Computed values

crystal	symmetry	case	functional	result	measured
Sc2Ni3Ga5(111) slab	Cmc2_1, No. 36	no spin	DFT-r2SCAN	surface energy 1.54 J/m2	-
Sc2TeO6	P321, No. 150	-	DFT-HSE06	calculated least direct gap 5.07 eV	-
NaReO4	P2_1/c, No. 14	-	DFT-HSE06	calculated band gap 5.79 eV	-
MnFeB2	Amm2, No. 38	-	r²SCAN+DMFT at 600 K with a fixed double counting	magnetic ions' share of the states at the poorer edge of the gap by DMFT, taken as 0 if there is no gap or a wide band sets it 0.00 %; mean lasting moment of the Fe atoms by DMFT 0.97 μB	-
Ru2O5	C2/c, No. 15	-	PBEsol+DMFT at 600 K	magnetic ions' share of the states at the poorer edge of the gap by DMFT, taken as 0 if there is no gap or a wide band sets it 0.00 %	-
La4Ni3Ge	Amm2, No. 38	-	DFT-r2SCAN	shear modulus 11 GPa; Young's modulus 31 GPa	-
TiPdGe	F-43m, No. 216	-	DFT-r2SCAN	volume 17.3 Å³/atom	TiPdGe (P-62m): volume 15.52 Å³/atom (293 K, diffraction)
Ti3MoRh	Cmcm, No. 63	-	DFT-r2SCAN	shear modulus 75 GPa; Young's modulus 190 GPa	-